Computed values

Within r2SCAN meta-GGA, a strontium dopant on a calcium site (SrCa) in BaCaTe4 in P4/nbm (sublattice concentration 1/8) is found to have an a-axis length of 7.062 Å, a unit-cell edge length c of 8.573 Å, an average of the 8 shortest interatomic distances from the doping site of 3.416 Å and a per-atom volume change ΔV/V_0 of 0.703 %.
HfNiGe2 (100) in Pmn21 (3.9 Å thick film) was studied in DFT-LDA (remark: doubtful: it includes the strain energy of another functional's geometry), where its surface energy γ equals 1.55 J/m².
VO in P4/nmm was studied in PBEsol+DMFT, where its largest paramagnetic-state d-shell local moment at long times equals 0.538 Bohr magnetons, its largest equal-time local magnetic moment of any d shell equals 1.800 Bohr magnetons and its quasiparticle mass enhancement equals 1.851.
When GdNbO4 (C2/c) is measured, the band gap is 4.93 eV (monoclinic fergusonite, powder, UV-vis diffuse reflectance). Within HSE06 hybrid DFT, M-gadolinium niobate is found to have a calculated widest DOS gap near the Fermi level E_F of 5.058 eV, a calculated HOMO-LUMO energy gap ΔE_HL of 5.058 eV and a largest on-site spin moment of 6.843 Bohr magnetons.
Within DFT (PBEsol), Sc3AsS2 in P-3m1 is found to have a V/N of 18.0 Å³/atom.
CaV2O5 in Pmmn was studied in PBEsol+DMFT (remark: not the ground state), where its largest paramagnetic-state d-shell local moment at long times equals 1.001 Bohr magnetons and its largest equal-time local magnetic moment of any d shell equals 1.581 Bohr magnetons.
A niobium dopant on a titanium site (NbTi) in a sheet of titanium(IV) sulfide (sublattice concentration 1/12) was studied in DFT (PBEsol), where its a-axis length equals 3.347 Å, its distance between the outermost atomic planes equals 2.902 Å, its average of the 6 shortest interatomic distances from the doping site equals 2.438 Å and its per-atom area change ΔA/A_0 equals -0.175 %.
An iron dopant on a ruthenium site (FeRu) in La5Ru3Al2 in I213 (sublattice concentration 1/12) was studied in r2SCAN meta-GGA, where its substitutional energy equals 1.63 eV.
Within r2SCAN meta-GGA, an indium dopant on an aluminum site (InAl) in Ca2Pd4AlGe3 in P-4m2 (sublattice concentration 1/4) is found to have an a-axis length of 4.226 Å, a unit-cell edge length c of 10.54 Å, an average of the 4 shortest interatomic distances from the doping site of 2.668 Å and a per-atom volume change ΔV/V_0 of 1.128 %.
Within DFT (PBEsol), HfZrSe4 in Pc is found to have a V/N of 22.3 Å³/atom.
Neutral antisite manganese on the indium sublattice (MnIn) in Mn2InTaO6 in R3 (40-atom cell, μ_i = μ_i(pure element)) was studied in HSE06 hybrid DFT (remark: doubtful: it includes the strain energy of another functional's geometry), where its defect formation energy equals -0.30 eV.
NaLi3Be4Sb4 in I4mm was studied in HSE06 hybrid DFT, where its ΔE_f equals -0.26 eV per atom.